DFT results

* TiSn4O10 (space group P42/mnm): HSE06 hybrid DFT calculated minimum direct energy gap 3.73 eV, calculated SOC-corrected band gap 3.74 eV, density ρ 6.47 g cm⁻³, energy above the convex hull of competing phases 24 meV atom⁻¹
* TiFe₂B₄ (space group Immm): r2SCAN meta-GGA average volume per atom 8.3 Å^3/atom
* Mg₂NiTa₂O₈ (space group C2/c): r2SCAN+U r2SCAN+U BTE phonon MFP at 50% thermal conductivity accumulation at 300 K 39.7 nm, r2SCAN+U BTE 4ph share of heat-carrying phonon scattering at T = 300 K 5.0 %
* HfTiC2 (space group R-3m): the bands' velocities (r2SCAN, with PBEsol's spin-orbit correction) unscreened plasma frequency ωp from the r²SCAN functional 3.62 eV
* As16S17 (space group P1): HSE06 hybrid DFT calculated minimum direct energy gap 2.53 eV
* Cu₂SnSe₂S (space group Cc): r2SCAN meta-GGA ΔHf -0.36 eV/atom
* ordered ZnSnAs₀.₅P₁.₅ (space group C2): r2SCAN meta-GGA κL along a at 300 K (BTE, r2SCAN) 26.87 W m-1 K-1, lattice thermal conductivity along the b axis at 300 K (BTE, r2SCAN) 25.01 W m-1 K-1, κL,c(300 K) from DFT (r2SCAN) + phonon BTE 26.13 W m-1 K-1, MFP below which phonons contribute 50% of κ_lat at 300 K (r²SCAN, BTE) 525.0 nm, mean κ_lat at 300 K with no phonon–isotope scattering (r2SCAN phonon BTE) 27.81 W m-1 K-1, four-phonon scattering fraction for heat-carrying modes at 300 K from the Boltzmann transport equation with r2SCAN 9.9 %; vs measured: ZnSnAs0.5P1.5 (alloy, I-42d): thermal conductivity 2.2 W/(m K) (300 K, flash thermal diffusivity)
* Y₂Ir₉B₆ (space group P6/mmm): r2SCAN meta-GGA bulk modulus B 257 GPa
* WS₂ (space group R3m): HSE06+D3 average volume per atom 16.7 Å^3/atom; vs measured: volume 17.74 Å³/atom (diffraction)
* NbPd₅Ag₂ (space group I4/mmm): r2SCAN meta-GGA λ × mean-squared phonon energy 39 meV², α²F-weighted log-average phonon energy from r2SCAN 14.1 meV
* Er₂Ni₂Sn(100) surface (space group P4/mbm), without spin polarization: r2SCAN meta-GGA surface energy 1.45 J/m2
* Cs₂Li₂As (space group R3̄m): r2SCAN, from the optical spectrum intraband plasma energy ħω_p 1.82 eV
* Sc₅Si₄ (space group P4₁2₁2): r2SCAN meta-GGA density ρ 3.28 g cm⁻³, energy above the convex hull of competing phases 17 meV atom⁻¹, cohesive energy 5.14 eV/atom, electronic density of states at the Fermi level N(EF) 0.64 per eV per atom
* Yb₂ZnSe₄ (space group Fd3̄m): r2SCAN meta-GGA density ρ 6.61 g cm⁻³, energy above the convex hull of competing phases 97 meV atom⁻¹, cohesive energy 3.76 eV/atom
* Zr3BiTe (space group P4/nmm): r2SCAN+rVV10 total magnetic moment per atom 0.00 μ_B/atom
* Li₂SiS₃ (space group Cmc2₁): r2SCAN+rVV10 elastic shear modulus 19 GPa, Young's modulus of elasticity 49 GPa
* ordered Zr₀.₂₅Ti₀.₇₅N (space group Pm3̄m): DFT (PBEsol) Allen–Dynes logarithmic average frequency 30.8 meV, intrinsic London penetration depth 34 nm, superconducting coherence length in the clean limit 50 nm, Fermi-surface variation of the superconducting energy gap Δ 36 %, λ × mean-squared phonon energy 1143 meV²
* Ca₅V₃O₁₃ (space group P6₃/m): r2SCAN meta-GGA maximum magnetic moment on an individual atom 0.88 μ_B, net magnetization 0.00 T, energy of the lowest non-ferromagnetic order relative to the ferromagnetic state -11 meV per magnetic atom
* Y₄Pd₃Ga₁₆(102) surface (space group P4/mmm): r2SCAN meta-GGA surface energy 1.09 J/m2
* Sb₃Te₂ (space group P3̄m1): r2SCAN+rVV10 bulk modulus B 36 GPa
* Ca4Ta2O9 (space group P-3c1): r2SCANh ε∞ 3.50, frequency of the lowest-lying optic mode at the zone centre 68 cm-1, maximum zone-center phonon frequency with LO-TO splitting 788 cm-1
* TiVO₄ (space group Cmmm), gap: HSE06, wavelength: 248, period: 100, width: 30, height: 225: r2SCAN+U with the gap of HSE06, with independent particles refractive index n of the film at 248 nm 2.85, film extinction coefficient at 248 nm 1.45
* ordered In₀.₅Al₀.₅Sb (space group P4̄m2): HSE06, on the structure from r2SCAN+rVV10 ion-clamped dielectric constant from the HSE06 hybrid functional 11.44
* Sr₄Al₆O₁₃ (space group I4̄3m): the Bethe-Salpeter equation (on r2SCAN's bands) S1 exciton binding energy (BSE) 1.143 eV, singlet–triplet energy gap ΔEST 223.3 meV, f_osc (first bright exciton, optimal polarization) 0.65 per nm³, total oscillator strength of the first bright excitonic transition 0.65 per nm³, E(first non-dark singlet) − E(S1) 0.000 meV, energy of the first bright exciton relative to the lowest singlet exciton 0.000 meV